DFT (PBEsol) run on ordered In0.5Al0.5N (I-42d), (001)-plane biaxial strain: +1.2% finished: V/N = 12.8 Å3/atom
DFT (PBEsol) run on AgCrHfS4 (P2/m) finished: V/N = 19.3 Å3/atom
PET-OMat-S+D3(BJ) (machine-learned potential) run on YGaAl2N4 (P3m1), -2% uniaxial strain along [0001] finished: V/N = 12.3 Å3/atom
r2SCAN meta-GGA run on beta-Zr finished: V/N = 23.0 Å3/atom; vs experiment: volume 23.72 Å³/atom (diffraction)
DFT (PBE) run on VRb7As4 (Pmn21) finished: V/N = 37.3 Å3/atom
PET-OMat-S (machine-learned potential) run on Al4Co6TiTa (Pmm2), (001)-plane biaxial strain: -1.5% finished: V/N = 12.3 Å3/atom
DFT (PBE) run on Ru4Co (R-3m) finished: V/N = 13.4 Å3/atom
DFT-LDA run on Fe2PCl (P4mm) (remark: doubtful) finished: V/N = 15.0 Å3/atom